Compound, Symmetry, System, Functional, Remark, Result, experiment
RbZn4P2As, P4/mmm, -, PBEsol, -, calculated minimum direct band gap 0.202 eV, -
Ti6O, P-31m, -, GFN1-xTB (tight binding), without LO-TO splitting, highest-frequency Γ mode without LO–TO splitting 316 cm-1, -
Fe2RuCd3, #123, -, PBEsol, -, volume per atom 15.5 Å3/atom, -
Rb2Ba2BiSb, #115, fixed K2Ba2BiSb cell, r²SCAN, -, lowest zone-center optical phonon frequency (negative if imaginary) 25.56 cm-1, -
Na3Ag3Sb2, #166, "+2% strain along [0001], no Poisson relaxation", HSE06, -, calculated minimum direct band gap 1.109 eV; strain energy 1.408 meV/atom; tension-positive uniaxial stress 0.832 GPa, -
white tin (elemental tin), -, -, r²SCAN, -, volume per atom 27.6 Å3/atom, "volume = 27.06 Å³/atom (298 K, diffraction)"
NbPtGa, #216, -, QSGW, -, calculated minimum direct band gap 0.914 eV, -
In2Al3AsP4, R3m, -, LDA, doubtful: it includes the strain energy of another functional's geometry, ΔHf -0.41 eV/atom, -
ZnCd2C3N6, C2/m, -, MS-B86bl, -, mixing energy relative to CdCN2 and ZnCN2 in the R-3m structure 9.131 meV/atom, -
tantalum monoarsenide, #109, "+4.5% shear, axes [001] and [110]", PBEsol, -, strain energy 9.552 meV/atom; shear stress τ 4.186 GPa, -
Na2LiSb, #225, -, HSE06, -, calculated energy band gap 1.18 eV, -
HfWSe2Te2, #187, fixed VWSe2Te2 cell, SOGGA, -, average DOS within approximately ±0.2 eV of the Fermi level 0.678 states/eV per atom, -
rutile osmium(IV) oxide, -, "+3.6% shear, axes [110] and [001]", r²SCAN-L, -, average DOS within approximately ±0.2 eV of the Fermi level 0.463 states/eV per atom; strain energy 4.603 meV/atom; shear stress τ 3.745 GPa, -
GaSn, #12, -, TM, doubtful, mean Fermi velocity ⟨vF⟩ 13.35 10⁵ m/s, -
TaNbW2, #225, -, HISS, without LO-TO splitting, highest-frequency Γ mode without LO–TO splitting 241 cm-1, -
In2Al4P5As, #156, fixed Ga2Al4P5As cell, r²SCAN, -, "lowest zone-center optical phonon frequency (negative if imaginary) 38.95 cm-1; orientationally averaged electronic relative permittivity εr,∞ 7.952; static refractive index n(0) averaged over directions 2.820; optical birefringence (extraordinary minus ordinary) 0.034", -
KNa2Au3P2, #166, -, AM05, doubtful: it includes the strain energy of another functional's geometry, ΔHf -0.40 eV/atom, -
K2MgGeSe4, #121, biaxially strained by +3.6% in the (110) plane, r²SCAN, -, volume per atom 28.5 Å3/atom, -
ditantalum pentoxide, #65, biaxially strained by +1.2% in the (100) plane, r²SCAN, -, strain energy 6.206 meV/atom; ⟨σ∥⟩ (tension positive) 5.901 GPa, -
BeCdSn2SbAs3, #8, biaxially strained by -1.2% in the (001) plane, PBEsol, -, lowest zone-center optical phonon frequency (negative if imaginary) 48.89 cm-1, -
Cr5Al4Si, #123, -, SevenNet-0 (machine-learned potential), -, Voigt–Reuss–Hill shear modulus 66.89 GPa; Young's modulus (Voigt–Reuss–Hill average) 179.3 GPa; C11 258.6 GPa; C12 149.1 GPa; C13 154.6 GPa; C33 253.0 GPa, -
Hf3TaO, #221, uniaxial strain ε = +4.5% along [110], r²SCAN, -, calculated energy band gap 0.00 eV, -
Mg3Se2Te, #119, -, PET-OMat-S+D3(BJ) (machine-learned potential), -, ΔHf -1.07 eV/atom, -
Zr3Pb, P63/mmc, -, PET-OMAD-S (machine-learned potential), without LO-TO splitting, highest-frequency Γ mode without LO–TO splitting 193 cm-1, -
CaRu2Al3, #123, -, rev-vdW-DF2, -, average DOS within approximately ±0.2 eV of the Fermi level 0.585 states/eV per atom, -
KInO2, #166, -, SCAN+rVV10, -, volume per atom 14.3 Å3/atom, -
Ti3CN2, #71, -, HSE06, -, calculated energy band gap 0.00 eV, -
Au2AgZn4, R-3m, -, rev-vdW-DF2, -, average DOS within approximately ±0.2 eV of the Fermi level 0.276 states/eV per atom, -
boron monophosphide, #136, -, GFN1-xTB (tight binding), -, volume per atom 12.7 Å3/atom, BP (F-43m): volume = 11.77 Å³/atom (diffraction)
Cs2SnCl4IBr, #107, -, SCAN0, -, volume per atom 34.4 Å3/atom, -
In3NPAs, #156, -, rMS-RPBEl, -, volume per atom 23.6 Å3/atom, -
In3AlP2As2, C2, -, PBEsol, -, lowest zone-center optical phonon frequency (negative if imaginary) 60.69 cm-1, -